Calculated properties

With PBEsol, we obtain for Sb_Ge (site 2 of 2) in Pt2Ge (P31m) (1/9 substitution) a near-Fermi-level density of states (DOS, window half-width ≈ 0.4 eV) of 0.195 states/eV per atom. Calculations on the (001) face of rutile (TiO2) (slab thickness = 5.9 Å) with PBE yield an E_vac − E_CBM of 4.08 eV. Experimentally, TiO2 (rutile, P42/mnm) has an electron affinity of 4 eV. Calculations on Bi_Pb in PbSnS2 (P4/mmm) (1/8 substitution) with PET-MAD-S 1.6 (machine-learned potential) yield a substitution energy of 1.08 eV. With PBE, we obtain for InZnScO4 (R3m) a unit cell dimension a of 3.437 Å and a lattice parameter c of 26.86 Å. Calculations on a (110)-oriented film of Cu (thickness ≈ 9 Å, Ni substituted for the outermost Cu) with r2SCAN yield a work function of 4.44 eV. Calculations on PdNi2Ti5Si8 (Pm) with PBEsol yield a near-Fermi-level density of states (DOS, window half-width ≈ 0.4 eV) of 0.453 states/eV per atom and an E_mix (ref. Ti5Pd3Si8 and Ti5Ni3Si8, both Pm) of 24.49 meV atom⁻¹. Calculations on S_N in In3NAs2 (P3m1) (1/4 substitution) with r2SCAN (remark: doubtful) yield a substitution energy of -2.87 eV. Calculations on Ru_Mo (6-fold site) in MoHfCN (P3) (1/9 substitution) with PBEsol yield a near-Fermi-level density of states (DOS, window half-width ≈ 0.4 eV) of 0.293 states/eV per atom. Calculations on v_As× in Tl3AsSe2S (Cm) (28-site supercell) with r2SCAN (remark: doubtful) yield a net magnetic moment of the simulation cell (spin only) of 0.222 μ_B and a maximum spin magnetic moment on a single atom of 0.018 μ_B. Calculations on P substituting for Se (next to 3 Pt) in HfPtSe4 (P-3m1) (1 in 16) with rev-vdW-DF2 yield a substitution energy of 0.68 eV. Calculations on v_Cu× in chalcopyrite GaCuSe2 (I-42d) (32-site supercell) with PBEsol yield a mean radial displacement of the defect's first coordination shell (positive outward) of -0.134 Å and a maximum host-atom displacement of 0.140 Å. With vdW-DF-cx, we obtain for AlGaIn2O6 (R3) (remark: doubtful: it includes the strain energy of another functional's geometry) a ΔEf of -2.09 eV per atom. With GLLB-SC, we obtain for the (110) face of ZnTe (slab thickness = 17.5 Å) a theoretical band gap Eg of 2.46 eV. Experiment gives bulk ZnTe (F-43m) a band gap of 2.39 eV (2 K). Calculations on CoRuTaTi (P4mm) with PET-OMat-S (machine-learned potential) yield an elastic stiffness coefficient c44 of 78.41 GPa, a ν_VRH of 0.335, a polycrystalline longitudinal sound velocity of 5.221 km s⁻¹, a shear sound speed (polycrystalline) of 2.600 km s⁻¹ and a θD from elastic constants of 354.9 K. With LDA, we obtain for InScYN3 (P2/m) (remark: doubtful) a harmonic average of the effective mass of holes over crystal directions of 0.406 m_0. Calculations on N_O (site 2 of 2) in Al3ScO6 (R3) (8.33% N substitution) with PBEsol yield a net magnetic moment of the simulation cell (spin only) of 0.998 μ_B and a maximum spin magnetic moment on a single atom of 0.494 μ_B. With rev-vdW-DF2, we obtain for GeBiSbTe4 (R3m) a unit cell dimension a of 4.314 Å, a lattice parameter c of 41.56 Å, a mass per unit volume of 6.794 g/cm³, a mean nearest-neighbour distance of 3.011 Å and a mean interlayer distance of 13.85 Å. Calculations on Sn_In (site 1 of 2) in GaIn2As3 (P3m1) (1/8 substitution) with PET-OMat-S (machine-learned potential) yield a substitution energy of 0.39 eV. Calculations on TiHf3O8 (Immm) with LDA yield a theoretical band gap Eg of 2.57 eV. Calculations on a sheet of Ge2Al2S5 (P-3m1) (1 layer) with vdW-DF-C09 (remark: doubtful: the gap is so narrow that the bands may be crossed or inverted) yield a theoretical band gap Eg of 0.02 eV. With PBE+D3(BJ), we obtain for S_W× in MoWSSe3 (P3m1) (24-site supercell) (remark: doubtful) a net magnetic moment of the simulation cell (spin only) of 0.488 μ_B and a maximum spin magnetic moment on a single atom of 0.063 μ_B. Calculations on SiSn (R3m) with PBE yield a unit cell dimension a of 4.271 Å and a lattice parameter c of 42.41 Å. Calculations on a sheet of MoTe2 (P21/m) (2 layers) with PBE+D3(BJ) yield a work function of 4.43 eV. As measured, MoTe2 (1T' (monoclinic), P21/m) has a work function of 4.5 eV (film, UPS). With PBEsol, we obtain for Ni9Fe2Mn (P4/mmm) a near-Fermi-level density of states (DOS, window half-width ≈ 0.4 eV) of 0.851 states/eV per atom, a spin polarization ratio near the Fermi energy of -34.04 % and a maximum spin magnetic moment on a single atom of 3.213 μ_B.